Computed values

compound, space group, system, method, calculated electronic band gap [eV], experiment
Ni2SrSi2N, I4/mmm, +1% axial strain in the [100] direction, HSE06, 0.00, -
AgFeCa2O6, R-3, -, HSE06, 0.00, -
high-temperature Ru2Ge3, -, +3% biaxial strain parallel to (001), N12-SX, 0.74, "unstrained Ru2Ge3 (high-temperature, P-4c2): band gap = 0.34 eV (thermal gap)"
Pt2BaAs2, I4/mmm, -, HSE06, 0.00, -
ZnTaTiC, R3m, -, r2SCAN, 0.00, -
HfRu2Ge2, I4/mmm, in the Co2HfGe2 lattice, r2SCAN, 0.00, -
ZnPb3Se3Te, R3m, -, HSE06, 0.87, -
wurtzite cadmium monoxide, -, -, HISS, 1.88, CdO (phase not stated): optical gap = 2.1 eV (table mostly from optical gaps)
Mg4K2Cs2SbP3, I4mm, in the Cs2K2Mg4SbAs3 lattice, HSE06, 1.74, -
hexagonal boron nitride, -, -, LDA, 4.04, "band gap = 6.4 eV (hexagonal, approximate)"
Al2SbBi, I-42d, -, r2SCANh, 1.40, -
fergusonite LuNbO4, C2/c, "+2% biaxial strain in the (001) plane, other dimensions held", r2SCAN, 4.17, -
beta-AuTi3, Pm-3n, -, WC, 0.00, "band gap = 0 eV (A15, a metal, no gap)"
orthorhombic magnesium germanium nitride, -, -, DD-RSH-CAM, 4.89, "MgGeN2 (Pna21): band gap = 4.28 eV (film, optical transmittance)"
Mg2AgZn2Hg, C2/m, +1.5% biaxial strain in the (001) plane, HSE06, 0.00, -
orthorhombic tridymite (silicon(IV) oxide), C2221, -3% axial strain in the [001] direction, PBEsol, 5.64, unstrained SiO2 (phase not stated): band gap = 9.0 eV (indirect)